Simulation summary

At the DFT (PBEsol) level, LiLaW2Se8 (I-4) shows a direction-averaged hole mass m_h (harmonic mean) of 1.023 m_0.

At the DFT (PBE) level, rhombohedral Fe3Lu4C6 (R-3m) shows a largest local spin magnetic moment μ_spin of 2.960 μB.

According to PET-OMat-S (machine-learned potential), tetragonal Mg2Co3Fe3C2 (P4mm) has a lowest optical phonon frequency at Γ (imaginary shown as negative) of 122.2 1/cm.

According to DFT (PBE), hexagonal In3Co6LiSb3 (P-6m2) has a D(E) averaged from about 0.4 eV below to about 0.4 eV above E_F of 0.823 states/eV per atom.

According to HSE06@PBE, trigonal Pb3RbCs2I9 (P-3m1) has a calculated band gap E_g of 1.87 eV.

According to non-SCC DFTB (tight binding), cubic boron nitride (F-43m) (+1.2% strain applied along the [110] axis) has a cell volume per atom of 6.4 A^3/atom. When unstrained BN (F-43m) is measured, the volume is 5.91 Å³/atom (diffraction).

At the r2SCAN meta-GGA level, tetragonal Zn2Co4K2O7 (P42/mnm) shows a largest local spin magnetic moment μ_spin of 2.550 μB.

At the GFN1-xTB (tight binding) level, SnSi7 (Pm) shows a Debye temperature (elastic) of 433.9 K.

According to DFT (PBE), tetragonal SiWO5 (I4mm) has a ΔE_f of -2.19 eV per atom.

At the r2SCAN meta-GGA level, orthorhombic Ta3Si5 (Pmmm) (same cell size and shape as Ta3As5) shows a calculated band gap E_g of 0.00 eV.

At the DFT (PBEsol) level, triclinic Ti2SiGeN4O2 (P1) shows a lattice parameter a of 5.164 angstrom, a b-axis lattice constant of 5.668 angstrom, a c of 5.688 angstrom, a D_calc of 3.192 g/cc, a ⟨d_NN⟩ of 1.756 angstrom and a min. Si–1NN distance of 1.649 angstrom.

According to r2SCAN meta-GGA, monoclinic Na2H8AsPO10 (Pm) (at 9 GPa) has a lattice parameter a of 4.839 angstrom, a b-axis lattice constant of 6.786 angstrom, a c of 5.585 angstrom, a D_calc of 2.898 g/cc, a ⟨d_NN⟩ of 1.256 angstrom and a min. O–1NN distance of 0.979 angstrom.

At the DFT (PBE) level, monoclinic PbCu2O2 (C2/c) shows a min. Pb–1NN distance of 2.314 angstrom and a distance from Pb to its farthest first-shell neighbor of 2.530 angstrom.

According to r2SCAN meta-GGA, a 2D form of germanium selenide (in-plane strain: -3%, biaxial) (remark: doubtful: the k-points may have missed a band edge, or a crossing of bands) has an ionization potential (IP) of 3.76 eV.

According to HSE06@PBE, a 2D form of GeBi2Te4 has a calculated smallest direct gap of 1.067 eV.

At the DFT (PBEsol) level, Rh2O3(III)-type indium oxide (sheared by +2.25% between the [100] and [001] axes) shows a lowest optical phonon frequency at Γ (imaginary shown as negative) of 58.74 1/cm.

According to r2SCAN meta-GGA, a 2D form of MnCdCl4 (in-plane strain: +2.4%, biaxial) has an ionization potential (IP) of 6.98 eV.

At the SevenNet-0 (machine-learned potential) level, Na2Li2TeSe (R3m) shows a second-order elastic constant C44 of 12.66 GPa.

At the PET-OMat-S (machine-learned potential) level, SrCu2O3 (Cmmm) (at 3 GPa) (remark: without LO-TO splitting) shows a maximum zone-center phonon frequency (no LO-TO splitting) of 589 1/cm.

According to r2SCAN meta-GGA, orthorhombic MnPdPtCo (Pmmm) has a D(E) averaged from about 0.4 eV below to about 0.4 eV above E_F of 0.620 states/eV per atom and a largest local spin magnetic moment μ_spin of 3.950 μB.

According to DFT-LDA, rhombohedral NiVF (R3m) ((0001)-plane biaxial strain: -0.75%) has a D(E) averaged from about 0.2 eV below to about 0.2 eV above E_F of 0.973 states/eV per atom and a ⟨v_F⟩ of 2.565 10⁵ m/s.

At the GFN1-xTB (tight binding) level, rhombohedral Al3GaP3As (R3m) (ε = +2.4% along [0001], all other strain components zero) shows a strain energy of 4.870 meV per atom and an applied uniaxial stress (σ > 0 for tension) of 2.924 GPa.

According to MACE-MPA-0 (machine-learned potential), sapphire (alumina) ((0001)-plane biaxial strain: -2.4%) has a cell volume per atom of 8.4 A^3/atom. Measurements on unstrained Al2O3 (R-3c) find a volume of 8.47 Å³/atom (diffraction).

According to TPSS, orthorhombic Ti2MoHfO8 (C222) has a magnetic moment per atom of 0.16 μB/atom.